{"compound": "RuGa3", "space_group": "P42/mnm", "method": "hybrid DFT (HSE06)", "computed least direct gap [eV]": 1.24, "computed band gap with spin-orbit coupling [eV]": 0.79}
{"compound": "Cu", "space_group": "Fm-3m", "system": "(311) facet", "measured": "work function 4.42 eV ((311) face)", "method": "DFT (r2SCAN)", "work function [eV]": 4.47}
{"compound": "RhBiSb", "space_group": "P21/c", "system": "(11-1) surface", "method": "DFT (r2SCAN)", "surface energy [J/m2]": 0.97}
{"compound": "SrPd5", "space_group": "P6/mmm", "system": "(21-31) facet", "method": "DFT-LDA", "work function [eV]": 4.58}
{"compound": "Fe3InSn2", "space_group": "P6/mmm", "system": "(10-10) facet", "method": "DFT (r2SCAN)", "remark": "on (10−10), C next to Fe, O to Fe and In", "barrier to splitting gaseous CO2 in r2SCAN [eV]": 0.564, "transition-state energy for splitting CO2 in r2SCAN [eV]": 0.56}
{"compound": "YInSe3", "space_group": "Cmc2_1", "method": "r²SCAN+rVV10", "exfoliation energy [meV/Å²]": 15.7}
{"compound": "TiO2", "space_group": "P-3m1", "method": "hybrid DFT (HSE06)", "magnetic moment [μB/atom]": 0.00}
{"compound": "La2Ag2Zn15", "space_group": "R-3m", "method": "DFT (r2SCAN)", "magnetic moment [μB/atom]": 0.00}
{"compound": "Bi2(SeO3)2(SeO4)", "space_group": "C2/c", "system": "(110) facet", "method": "r²SCAN+rVV10", "semilocal ionisation energy [eV]": 7.32, "semilocal electron affinity [eV]": 3.30}
{"compound": "Nd2BiO", "space_group": "P4/nmm", "method": "DFT (r2SCAN)", "bulk modulus [GPa]": 79}
{"compound": "ordered Mg0.5Zn0.5TiO3", "space_group": "R3", "system": "(10-17) facet", "method": "DFT (r2SCAN)", "surface energy [J/m2]": 1.06}
{"compound": "CaThV2O8", "space_group": "I-4m2", "method": "DFT (r2SCAN)", "volume [Å³/atom]": 14.2}
{"compound": "Sr2CaWO6", "space_group": "I4/m", "method": "G₀W₀@r²SCAN (with r²SCAN's spin-orbit coupling added)", "computed least direct gap by G0W0 with spin-orbit coupling [eV]": 5.15, "computed excess of the least direct gap over the band gap by G0W0 with spin-orbit coupling [eV]": 0.05}
{"compound": "AlV4Te8", "space_group": "C2/m", "system": "(001) facet, slab: large", "method": "RPBE", "adsorption energy of H by RPBE [eV]": -0.52, "adsorption energy of Cl by RPBE [eV]": -1.82, "adsorption energy of H less that of Cl by RPBE [eV]": 1.30}
{"compound": "Zn2SiO4-II", "system": "F interstitial", "method": "r²SCAN, against HSE06's band edges", "defect's acceptor level, above the valence-band top [eV]": 1.29, "defect's deepest level, from the nearer band edge [eV]": 1.29}
{"compound": "Sc3GaO6", "space_group": "R-3", "system": "(21-34) surface", "method": "DFT (r2SCAN)", "surface energy [J/m2]": 1.44}
{"compound": "Ga4GeSb2Se", "space_group": "I-4", "method": "DFT (r2SCAN)", "formation energy [eV/atom]": -0.27}
{"compound": "NaCaYCdF8", "space_group": "I-4m2", "method": "hybrid DFT (HSE06)", "computed least direct gap [eV]": 7.55}
{"compound": "Sm3Cu3Sb4", "space_group": "I-43d", "system": "interstitial C", "method": "the study of a defect (r²SCAN, against HSE06's band edges)", "defect's formation energy in mid-gap, under the growth that favours it [eV]": 3.78, "interstitial's formation energy in mid-gap, from its element [eV]": 3.78}
{"compound": "Li2PdSb", "space_group": "Fm-3m", "system": "(311) surface", "method": "r²SCAN+rVV10", "surface energy [J/m2]": 0.79}
{"compound": "GaAlS3", "space_group": "Cc", "system": "start: r²SCAN", "method": "G₀W₀@r²SCAN", "least direct gap by G0W0 from r2SCAN [eV]": 3.94, "excess of the least direct gap over the band gap by G0W0 from r2SCAN [eV]": 0.00}
{"compound": "Ag2HgSiSeS3", "space_group": "Cm", "method": "DFT (r2SCAN)", "shear modulus [GPa]": 16, "Young's modulus [GPa]": 43}
{"compound": "ZnInPTe", "space_group": "R3m", "method": "r²SCAN+rVV10", "shear modulus [GPa]": 28, "Young's modulus [GPa]": 74}
{"compound": "B2 MnNi", "space_group": "Pm-3m", "method": "DFT (r2SCAN)", "shear modulus [GPa]": 70, "Young's modulus [GPa]": 183}